Simulation summary

rock-salt SrSe / PBE / static relative permittivity 11.9; vs lab value: static permittivity 8.5
cubic MoAg2O4 / PBE0 / static relative permittivity 11.7; vs lab value: static permittivity 8.08 (ceramic, microwave, sintered at 450 C)
BeAlSiO4(OH) (space group P21/c) / revPBE+D3 / static relative permittivity 6.8; vs lab value: static permittivity 6.64 (a mean over directions, by parallel-plate capacitance, on a single crystal)
Mg2Si (space group Fm-3m) / LDA / static relative permittivity 22.8; vs lab value: static permittivity 20
Ga2CaO4 (space group Pna21) / RPBE / static relative permittivity 12.5; vs lab value: Ga2CaO4 (phase not stated): static permittivity 10.6 (ceramic, at microwave frequency, sintered at 1275 C)
rutile MgF2 (space group P42/mnm) / HSE06+D3 / static relative permittivity 5.2; vs lab value: static permittivity 5 (bulk value)
rock-salt KBr / PBE / static relative permittivity 5.7; vs lab value: static permittivity 4.88 (300 K)
spinel Cr2CoO4 / PBE+D3 (remark: D3 may have made this false) / static relative permittivity 17.6